PBEsol predicts that MgCd2HgS2Se2 (space group Pm) has a V/N of 26.0 Å^3/atom.

TPSS predicts that KBiZr2O6 (space group P4mm) has a calculated lowest direct bandgap of 3.178 eV.

Experimentally, unstrained NaBr (Fm-3m) has a volume of 26.64 Å³/atom (diffraction). LDA gives rock-salt sodium bromide (space group Fm-3m) (-2% uniaxial strain parallel to [110]) a V/N of 24.4 Å^3/atom.

r²SCAN gives Na2AsInTe4 (space group P2/m) a heat of formation of -0.55 eV/atom.